Simulation summary

Within DFT-r2SCAN, Au3 In1 Sr2 (Fmmm, #69) is found to have a color coordinate L* of 79, a CIELAB a* (+ red, − green) of -2, a colour coordinate b* of 0.00 and a colour coordinate C* (CIELAB) of 2.
Within r2SCAN+rVV10, Br6 K1 Pa1 Rb1 (P-31c, #163) is found to have an occupied Pa 5f band centre relative to the VBM of -1.31 eV, a Br 4p orbital occupancy per atom of 5.4 and an occupied Br 4p band centre relative to the VBM of -3.30 eV.
Cu1 Fe4 Hf1 (F-43m, #216) was studied in DFT-r2SCAN, where its ε″ (interband, 3 eV) equals 13 and its ε″ (interband, 5 eV) equals 8.9.
Within r2SCAN+rVV10, C11H11BrS3Si (P-1) is found to have a principal component of the electric field gradient at the silicon site of 2.16 ×10²¹ V/m², an EFG asymmetry (Si) of 0.17, a principal component of the electric field gradient at the bromine site of 76.7 ×10²¹ V/m², an EFG asymmetry (Br) of 0.06, a magnitude of C_Q(Br) of 573 MHz and a highest nuclear quadrupole resonance frequency of bromine of 287 MHz.
Within r2SCAN+rVV10, Ba2 S6 Ta1 U1 (R-3m, #166) is found to have a density of states at the Fermi level with spin-orbit coupling of 0.26 per eV per atom.
Os2 Pr1 (Fd-3m, #227) was studied in DFT-r2SCAN, where its formation enthalpy equals -0.03 eV atom⁻¹.
β′-As2Te3 (P21/m) was studied in r2SCAN+rVV10, where its shear modulus G equals 20.2 GPa, its Young modulus equals 47.9 GPa, its Poisson ratio equals 0.19, its ρ_calc equals 6.18 g/cm^3, its inverse volume compressibility equals 19.8 GPa and its A_U equals 2.6. In experiments on As2Te3 (C2/m), the bulk modulus is 24 GPa (powder, high-pressure X-ray diffraction). In experiments on As2Te3 (monoclinic, C2/m), the density is 6.25 g/cm³.
Hf3 N8 Sc4 Ti1 (R-3m, #166) was studied in DFT-r2SCAN, where its atomic volume equals 11.2 A^3/atom.
C₃₂H₃₆N₈O₂Tl₂ (P-1, #2) was studied in r2SCAN+rVV10, where its bulk modulus B_0 equals 13 GPa.
Within DFT-r2SCAN, Ba1 O8 Os1 P2 (C2/m, #12) is found to have a Bader partial charge averaged over Ba sites of 1.72 e, a Bader partial charge averaged over Os sites of 2.19 e, a Bader partial charge averaged over P sites of 3.87 e and a Bader partial charge averaged over O sites of -1.46 e.
Fr3 Ge1 S3 (C2/m, #12) was studied in r2SCAN+rVV10 shifted to the HSE06 gap, where its index of refraction at 589 nm along a principal axis tilted 25° from a equals 2.12, its b-axis refractive index at 589 nm equals 2.14 and its n (λ = 589 nm, E at 50° to c) equals 2.18.
Bi1 Te1 Zr3 (P2₁/m, #11) was studied in r2SCAN+rVV10, where its second-order elastic constant C11 equals 156 GPa, its second-order elastic constant C12 equals 75.8 GPa, its second-order elastic constant C13 equals 40.7 GPa, its second-order elastic constant C22 equals 133 GPa, its second-order elastic constant C23 equals 52.1 GPa and its second-order elastic constant C33 equals 115 GPa.